Calculated properties

With HSE06+D3, we obtain for monoclinic CdGa₂Se₂S₂ [C2, #5] a magnetization M of 0.00 Bohr magnetons per atom.
Calculations on hexagonal YNbN₂ [P6₃/mmc, #194] with DFT-PBE yield a magnetization M of 0.00 Bohr magnetons per atom.
With our DFT code (r2SCAN), we obtain for WS₂ doped to 10^19.6 cm⁻³ with tantalum and grown at 600 °C with the anion chemical potential a fraction 0 of the way from the anion-poor to the anion-rich limit a log₁₀(p/cm⁻³) of 19.17, a thermal ionisation energy of the acceptor of 0.110 eV and a dopant supersaturation of -0.405 eV.
Calculations on tetragonal Pd₆Tl₂B [I4/mmm, #139] (ISPIN = 1) with DFT-r2SCAN yield a volume of 15.8 Å^3/atom.
Calculations on tetragonal SrIr₂Al₄(101) [I4/mcm, #140] with DFT-r2SCAN yield an E_surf of 1.43 J m⁻².
Calculations on hexagonal LaMg₃Ru₂(101̄0) [P6/mmm, #191] with DFT-r2SCAN yield an E_surf of 0.56 J m⁻².
With HSE06 with PBE spin-orbit shift and PBE potential alignment, we obtain for the cation-first Al₃GaP₂As₂-on-Ga₄PAs₃ heterojunction at a strain of +0% (remark: positive if it keeps its carrier in the second material) a ΔE_v of 0.479 eV and a ΔE_c of -0.279 eV.
Calculations on Al-doped 4H-SiC (N_Al = 10^18.65 cm⁻³, T_growth = 2000 °C, anion share = 0.7) with our DFT code (r2SCAN) yield a log₁₀(p/cm⁻³) of 17.95, a thermal ionisation energy of the acceptor of 0.160 eV, a log₁₀ of the solute saturation concentration in cm⁻³ of 20.42 and a dopant supersaturation of -1.42 eV.
When RbNb(BO3)2 (Pc) is measured, the volume is 13.71 Å³/atom (diffraction). With DFT-r2SCAN, we obtain for rhombohedral RbNb(BO₃)₂ [R3̄m, #166] a volume of 13.2 Å^3/atom.
Calculations on Sr2RhIr3 [R-3m] with DFT-r2SCAN yield a density of 12.45 g/cm^3, a cohesive energy (E_coh) of 5.39 eV per atom and a density of states at the Fermi energy of 0.74 per eV per atom.
Calculations on rhombohedral Zn₂Th₅As₂N₆ [R3̄m, #166] with DFT-r2SCAN yield a volume of 18.6 Å^3/atom.
With RPBE against the same mixture, we obtain for trigonal Cr₂N (dichromium nitride) [P3̄1m, #162] (compare: mixture) a RPBE reaction energy for formation from the competing phases of -27 meV/atom.
Calculations on O3-NaCoO2 [R-3m] with DFT-r2SCAN yield a magnetization M of 0.00 Bohr magnetons per atom.
With r2SCAN+rVV10, we obtain for tetragonal Na₂HfPtSb₂ [P4̄m2, #115] a volume of 24.0 Å^3/atom.
Calculations on ZnTe grown at 770 °C and anion share 0.96 with Li and S doping concentrations of 10^19.42 and 10^20.7 cm⁻³ with VASP (PBEsol with hybrid band edges) yield a log₁₀(p/cm⁻³) of 18.48, a thermal ionisation energy of the acceptor of 0.0447 eV, a compensating charge density (log10 of the value in cm⁻³) of 19 and a dopant supersaturation of 0.0530 eV.
Calculations on cubic ThRh₃ [Pm3̄m, #221] with r2SCAN+rVV10 yield a density of 13.16 g/cm^3, an energy relative to competing phases of -67 meV/atom, a cohesive energy (E_coh) of 6.71 eV per atom and a density of states at the Fermi energy of 0.75 per eV per atom.